First-principles data

| formula | space group | system | functional | remark | result | experimental value |
|---|---|---|---|---|---|---|
| Sc4C2F | R-3m | (11-20) surface, 4.9 Å film | HSE06 | doubtful: it includes the strain energy of another functional's geometry | surface energy 1.80 J/m² | - |
| V2MgO6 | C2/c | (001)-oriented surface, 8.1 Å thin film | PBEsol | - | ionisation energy 8.18 eV | - |
| Al4GaNAs4 | Cm | - | SevenNet-l3i5 (machine-learned potential) | - | formation energy from the elements -0.45 eV/atom | - |
| Sc5SiSe3S | Cm | - | PET-MAD-S 1.6 (machine-learned potential) | - | G_Hill 54.52 GPa; Hill-averaged Young's modulus 133.8 GPa; maximum zone-centre phonon frequency ω_max of the modelled cell 387.8 1/cm; energy relative to the composition-weighted average of Sc5SiSe4 and Sc5SiS4 in their I4/m forms 7.468 meV/atom; polycrystalline Poisson's ratio ν (Hill average) 0.227; longitudinal wave velocity of the polycrystalline aggregate 5.967 km s⁻¹ | - |
| t-ZrO2 | - | - | DD-r2SCANH | - | calculated maximum bandgap in the neighbourhood of the Fermi energy 6.216 eV; calculated E_LUMO − E_HOMO 6.216 eV | band gap = 5.8 eV (tetragonal) |
| IrCaO3 | R-3 | (0001)-oriented surface, 9.7 Å thin film | optB88-vdW | - | WF 4.98 eV | - |
| SnZrSe4 | C2/m | 2D sheet, 1L | LDA | - | density of electronic states g(E) within roughly 0.2 eV on either side of the Fermi level 0.226 states/eV per atom | - |
| CdK2GeSe4 | I-42m | (100)-oriented surface, 4.0 Å thin film | HSE06 | - | ionisation energy 6.05 eV | - |
| NiNbSi | P4/nmm | - | r2SCAN+rVV10 | - | density of electronic states g(E) within roughly 0.2 eV on either side of the Fermi level 0.772 states/eV per atom | - |
| YMg2 | I4_1/amd | - | MEAM (force field) | - | volume 25.4 A^3/atom | YMg2 (P63/mmc): volume = 25.47 Å³/atom (diffraction) |
| W3MoSi4Ge4 | Immm | - | r2SCAN | - | mean W–neighbor distance (10 nearest neighbors) 2.662 Å | - |
| Mo5Ti3 | C2/m | - | r2SCAN+D3(BJ)-ATM | - | density of electronic states g(E) within roughly 0.2 eV on either side of the Fermi level 1.004 states/eV per atom | - |
| wüstite (FeO) | - | - | mBEEF | - | volume 9.8 A^3/atom | volume = 10.12 Å³/atom (298 K, diffraction) |
| Bi2Cu2LaS2O4 | C2/m | Cl(S), 1-in-8 replacement | rVV10 | doubtful: it relaxed to a cell whose proportions differ from the given one's by over 8% | substitution energy E_sub -1.23 eV | - |
| SnCoFe2N | P4/mmm | neutral V(Fe), supercell of 30 atoms | PBEsol | doubtful: the average over energy may be far from the value at the Fermi level itself, and can even change the other way | density of electronic states g(E) within roughly 0.4 eV on either side of the Fermi level 0.914 states/eV per atom | - |
| MgO | Fm-3m | Au substituting for Mg, 1 in 16 | B1WC | doubtful | calculated maximum bandgap in the neighbourhood of the Fermi energy 1.976 eV | undoped MgO (cubic, Fm-3m): band gap = 7.5 eV |
| Ag2HgO4 | I41/a | - | HSE06 | - | calculated maximum bandgap in the neighbourhood of the Fermi energy 2.022 eV; calculated E_LUMO − E_HOMO 2.022 eV | - |
| Hf2S | P6_3/mmc | Pd(Hf), 6.25% Pd doping | LDA | - | density of electronic states g(E) within roughly 0.4 eV on either side of the Fermi level 0.510 states/eV per atom | - |
| Cr2WV | Fm-3m | neutral Vac(Cr), supercell of 32 atoms | OFR2 | - | density of electronic states g(E) within roughly 0.4 eV on either side of the Fermi level 0.719 states/eV per atom | - |
| MgSr4Ba5 | P4/mmm | (101)-oriented surface, 8.6 Å thin film | BEEF-vdW | doubtful: it includes the strain energy of another functional's geometry | surface energy 0.42 J/m² | - |
| In2Te | Cmcm | (100)-oriented surface, 4.3 Å thin film | r2SCAN+SOC | doubtful: it includes the strain energy of another functional's geometry | surface energy 0.31 J/m² | - |
| Y3C2 | R-3m | (11-20) surface, 7.2 Å film | SevenNet-l3i5 (machine-learned potential) | - | surface energy 1.34 J/m² | - |
| Sc4SiS3 | I4/mmm | Te(S) (site 1 of 2), 1-in-12 replacement | r2SCAN+SOC | doubtful: it includes the strain energy of another functional's geometry | substitution energy E_sub 2.31 eV | - |
| Ca2BaBr6 | P-31m | - | r2SCAN | - | formation energy from the elements -2.49 eV/atom | - |